Within hybrid DFT (HSE06), a neutral Mg vacancy in MgZn2Se3 in P3m1 (24-atom cell) is found to have a calculated widest gap near the Fermi level of 1.972 eV, a calculated gap between filled and empty levels of 0.000 eV, a net spin moment of the cell of 1.999 μB and a largest spin moment on one atom of 0.291 μB.

As measured, Cs2O (R-3m) has a band gap of 2.0 eV. Cs$_2$O (cesium oxide) in R$\bar{3}$m, rhombohedral was studied in DFT (PBE), where its calculated band gap equals 0.55 eV.

A neutral Te interstitial in MgCdTe2 in P-4m2 (32-atom cell) was studied in DFT (r2SCAN), where its calculated widest gap near the Fermi level equals 1.755 eV and its calculated gap between filled and empty levels equals 1.755 eV.

Measurements on WS2 (R3m) find an ionisation energy of 5.74 eV (film, 1 layer). A nanosheet of 3R-tungsten disulfide (layer count 4) was studied in DFT (PBE) (remark: doubtful), where its ionization energy equals 4.92 eV.

The (110) surface of chalcopyrite ZnSnP2 in I-42d (5.9 Å film) was studied in DFT-LDA, where its mean distance to the nearest neighbour equals 2.360 Å, its distance between the film's outermost nuclei equals 4.375 Å and its shortest distance between two atoms equals 2.300 Å.

Within DFT-LDA, a neutral vacancy on the Nb sublattice (site 2 of 2) in Hf$_3$TaNb$_2$N$_6$ in P3m1, trigonal (simulation box of 48 atoms) is found to have a mean outward shift of the defect site's first shell of neighbours of 0.060 Å and a largest shift of a host atom of 0.083 Å.

Within PBEsol+D3, the ordered Ge$_{0.5}$Si$_{0.5}$O$_2$ (001) surface in P2$_1$/c, monoclinic (t$_{film}$ = 9.4 Å) is found to have an electron affinity of 4.50 eV.

Within DFT (PBEsol), Ti at the Sb position (next to 2 S, 2 Se and 1 Te) in AsSb$_3$STe$_2$Se$_3$ in Cm, monoclinic (site fraction 1/9) is found to have a calculated gap between filled and empty levels of 0.000 eV.

Within DFT-LDA, a nanosheet of 1T'-molybdenum ditelluride (1-layer) is found to have a cleavage energy of 0.24 J/m2.

Within DFT (PBEsol), the (11-20) surface of ZnHgSSe in R3m (4.1 Å film) is found to have an ionization energy of 5.72 eV.

A neutral As vacancy (next to 2 Al) in Ba3AlAs3 in Cmce (28-atom cell, from the pure elements) was studied in DFT (PBEsol), where its formation energy equals 2.83 eV.

ordered Hf$_{0.5}$Zr$_{0.5}$O$_2$ in Pmmn, orthorhombic was studied in DFT-LDA, where its lattice constant a equals 3.545 Å, its lattice constant b equals 3.545 Å, its lattice constant c equals 10.19 Å, its density equals 8.657 g/cm³, its mean distance to the nearest neighbour equals 2.063 Å and its shortest distance between two atoms equals 2.057 Å.

BaSrMoO$_4$ in I4mm, tetragonal was studied in DFT (r2SCAN), where its volume equals 14.8 Å³/atom.

ordered PbTe<sub>0.25</sub>S<sub>0.25</sub>Se<sub>0.5</sub> in I4/mmm, tetragonal was studied in DFT (r2SCAN), where its formation energy equals -0.61 eV/atom.

the Mn$_2$CoNi (110) surface in P4/mmm, tetragonal (t$_{film}$ = 8.1 Å) was studied in DFT-LDA, where its density of states within about 0.2 eV of the Fermi level equals 1.223 states/eV per atom, its spin polarisation near the Fermi level equals 37.16 % and its largest spin moment on one atom equals 3.303 μB.

Within DFT (PBEsol), a (111)-oriented slab of CaF$_2$ (calcium fluoride) (approximately 9 Å thick, with Br on the outermost F sites) is found to have a calculated smallest direct gap of 4.332 eV.

Experimentally, Co (Fm-3m) has a mean surface energy of 2.282 J/m² (high temperature, near melting point). Within PET-OMat-S (machine-learned potential), the (001) surface of Co in Fm-3m (19.3 Å film) is found to have a surface energy of 2.60 J/m2.

the wurtzite beryllium oxide (11$\bar{2}$0) surface (t$_{film}$ = 5.4 Å) was studied in MACE-MPA-0 (machine-learned potential), where its surface energy equals 1.49 J/m2.

Within PET-OMAD-S (machine-learned potential), PtCdGa in F$\bar{4}$3m, cubic is found to have an energy of mixing from PtCd2 and PtGa2 in the Fm-3m structure of 65.19 meV/atom.

the V$_2$Mn (0001) surface in P$\bar{3}$m1, trigonal (t$_{film}$ = 7.8 Å) was studied in DFT (PBE) (remark: doubtful), where its work function equals 3.84 eV.

The (110) surface of NbCo2Al in P4/mmm (5.9 Å film) was studied in DFT (r2SCAN) (remark: doubtful: it includes the strain energy of another functional's geometry), where its surface energy equals 2.50 J/m2.

the MoRu (11$\bar{2}$0) surface in P$\bar{6}$m2, hexagonal (t$_{film}$ = 5.5 Å) was studied in DFT (PBEsol), where its work function equals 4.43 eV.

A neutral Pb-on-Ge antisite in PbGeO$_3$ (lead metagermanate) in R$\bar{3}$c, rhombohedral (simulation box of 40 atoms) was studied in DFT (PBEsol), where its mean outward shift of the defect site's first shell of neighbours equals 0.141 Å and its largest shift of a host atom equals 0.275 Å.

In experiments on NbAs2 (C2/m), the volume is 18.01 Å³/atom (295 K, diffraction). NbAs$_2$ (niobium diarsenide) in C2/m, monoclinic was studied in DFT (PBEsol), where its volume equals 17.7 Å³/atom.

Mg$_2$Zn$_2$Sn$_3$GeO$_{12}$ in R3, rhombohedral was studied in DFT (PBE), where its density equals 5.827 g/cm³, its mean distance to the nearest neighbour equals 2.018 Å, its lattice constant a equals 5.271 Å, its lattice constant c equals 28.43 Å, its mean distance from Sn to its 6 nearest neighbours equals 2.101 Å and its mean distance from Ge to its 6 nearest neighbours equals 1.963 Å.

the RuCuAl$_2$ (110) surface in Cmme, orthorhombic (t$_{film}$ = 8.6 Å) was studied in DFT (PBEsol), where its work function equals 4.72 eV.

Within DFT (PBE), FeCoPtNi9 in P3m1 is found to have a net magnetic moment of 0.88 μB/atom.

Measurements on GeSe (orthorhombic (GeS-type, Pnma)) find an ionisation energy of 5.47 eV (photoemission). A sheet of α-GeSe in Pnma (1 layer) was studied in HSE06@PBE, where its ionization energy equals 4.75 eV.

A nanosheet of MoCrO$_5$S in Pm, monoclinic (1-layer) was studied in PBE+D3(BJ) (remark: doubtful), where its ionization energy equals 7.86 eV.

Ti at the Mn position (site 1 of 2) in Mn$_3$Co$_3$Sn$_2$ in Amm2, orthorhombic (with 8.33% titanium) was studied in DFT (PBE), where its density of states within about 0.4 eV of the Fermi level equals 1.077 states/eV per atom, its spin polarisation near the Fermi level equals -33.12 %, its net spin moment of the cell equals 43.65 μB and its largest spin moment on one atom equals 2.567 μB.

In at the Al position in CoAlO$_3$ in R$\bar{3}$, rhombohedral (site fraction 1/8) was studied in DFT (PBEsol), where its substitution energy equals 4.59 eV.

Within HSE03, the In$_2$GaP$_2$As (11$\bar{2}$0) surface in P3m1, trigonal (t$_{film}$ = 8.2 Å) is found to have a calculated band gap of 1.67 eV.